Computed values

K2NiF4-type strontium orthotitanate, +1.5% [100]/[001] shear strain
functional: HISS
calculated minimum direct energy gap: 4.425 eV

wurtzite zinc telluride, under uniaxial strain of +3% in the [0001] direction
functional: HSE
calculated minimum direct energy gap: 2.040 eV
experiment: ZnTe (P63mc): band gap = 2.3 eV (nanostructure, micro-photoluminescence of single nanowires at room temperature)

Ca2HgP2 in I4/mmm, No. 139, using the Sr2HgP2 cell parameters
functional: r²SCAN
calculated minimum direct energy gap: 1.377 eV

ScInN2 in R3m, No. 160, -1.5% (0001) biaxial strain, out-of-plane dimension fixed
functional: r²SCAN
calculated minimum direct energy gap: 1.765 eV

Mg6SSe2Te3 in Pm, +1.2% biaxial strain in the (100) plane
functional: HSE
calculated minimum direct energy gap: 2.861 eV

ScInAl2N4 in P-4m2
functional: DD-r²SCANH
calculated minimum direct energy gap: 3.650 eV

KTlS in P3m1, on the lattice of RbTlS
functional: DFT-LDA
calculated minimum direct energy gap: 1.560 eV

CaBiO2I in I4mm, on the lattice of PbBiO2I
functional: AM05
calculated minimum direct energy gap: 2.031 eV

BeHgZn2S4 in R3m, No. 160
functional: HSE
calculated minimum direct energy gap: 2.007 eV

Mg2ZnS3 in Cc, No. 9
functional: HSE
calculated minimum direct energy gap: 4.102 eV

Zn5Al2S8 in I-4m2, No. 119
functional: HISS
calculated minimum direct energy gap: 4.134 eV

Ga2Al5P4Sb3 in R3m, No. 160
functional: PBE0+SOC
calculated minimum direct energy gap: 0.978 eV

A-type yttrium(III) oxide in P-3m1, No. 164, ε_biax = +2.4% in the (0001) plane
functional: r²SCAN
calculated minimum direct energy gap: 4.999 eV
experiment: unstrained Y2O3 (Ia-3): band gap = 5.6 eV (approximate value)

hafnium titanate (HfTiO4) in Pmn21, No. 31, using the HfZrO4 cell parameters
functional: HSEsol
calculated minimum direct energy gap: 2.687 eV

GaGeIO6 in P312, No. 149, using the GaPbIO6 cell parameters
functional: GW (G0W0@r²SCAN)
calculated minimum direct energy gap: 3.860 eV

GaBrI2 in C2/m, No. 12, at 4.5 GPa
functional: HSE06+D3
calculated minimum direct energy gap: 3.285 eV